Q: What does DFT (LDA) give for HfOsCoGa (space group F-43m) (remark: without LO-TO splitting)?
A: The highest zone-center phonon is 210 cm-1.

Q: What does SevenNet-l3i5 (machine-learned potential) give for Al4 Cu1 Ti1 (space group Cmmm) (remark: without LO-TO splitting)?
A: The highest zone-center phonon is 406 cm-1.

Task: estimate the DFT-PBEsol result for Ag5 Sr1 (space group P6/mmm) (+1.5% biaxial strain in the (11-20) plane) (remark: without LO-TO splitting).
Answer: highest zone-center phonon 198 cm-1

Q: What does DFT-PBEsol give for Al1 Ga1 N1 P1 (space group P3m1) (-2.25% uniaxial strain along [11-20]) (remark: without LO-TO splitting)?
A: The highest zone-center phonon is 703 cm-1.

Q: What does DFT-r2SCAN give for Au1 I4 Rb5 (space group I4/mmm) (+0.5% biaxial strain in the (001) plane) (remark: without LO-TO splitting)?
A: The highest zone-center phonon is 92 cm-1.

Task: estimate the DFT-PBEsol result for BiNbO4 (space group Cmc21) (+2% biaxial strain in the (001) plane) (remark: without LO-TO splitting).
Answer: highest zone-center phonon 859 cm-1
When unstrained BiNbO4 (Pnna) is measured, the highest zone-centre phonon is 894 cm⁻¹ (powder, Raman scattering at room temperature).

Task: estimate the DFT-HSE06 result for C2 V2 Zr1 (space group R-3m) (on the lattice of TaV2C2) (remark: without LO-TO splitting).
Answer: highest zone-center phonon 688 cm-1

Task: estimate the DFT-HSE06 result for Ag1 Ni1 Ti4 (space group Cmmm) (on the lattice of Ti4PdAg) (remark: without LO-TO splitting).
Answer: highest zone-center phonon 313 cm-1

Q: What does PET-OMat-S (machine-learned potential) give for Cu5In (space group C2/m) (remark: without LO-TO splitting)?
A: The highest zone-center phonon is 227 cm-1.

Task: estimate the MACE-MPA-0 (machine-learned potential) result for C1 Ca1 Ge1 (space group P4/nmm) (remark: without LO-TO splitting).
Answer: highest zone-center phonon 708 cm-1

Q: What does PET-MAD-S 1.6 (machine-learned potential) give for spinel MgTi2O4 (+2% uniaxial strain along [001]) (remark: without LO-TO splitting)?
A: The highest zone-center phonon is 611 cm-1.

Task: estimate the PET-OMAD-S (machine-learned potential) result for Hf1 In3 Y2 (space group P4/mmm) (remark: without LO-TO splitting).
Answer: highest zone-center phonon 165 cm-1

Task: estimate the DFT-PBEsol result for Na1 Rb1 S2 Zn1 (space group C2/c) (+5.4% shear strain between [010] and [100]) (remark: without LO-TO splitting).
Answer: highest zone-center phonon 330 cm-1

Task: estimate the DFT-r2SCAN result for 33R-silicon carbide (space group R3m) (remark: without LO-TO splitting).
Answer: highest zone-center phonon 967 cm-1
Experiment gives SiC (3-layer polytype, F-43m) a highest zone-centre phonon of 795 cm⁻¹ (Raman).

Q: What does DFT (LDA) give for C54 titanium digermanide (space group Fddd) (-2% biaxial strain in the (100) plane) (remark: without LO-TO splitting)?
A: The highest zone-center phonon is 352 cm-1.

Task: estimate the r2SCAN+D3(BJ)-ATM result for Ca3AlO4F (space group I4/mcm) (on the lattice of Sr3AlO4F) (remark: without LO-TO splitting).
Answer: highest zone-center phonon 703 cm-1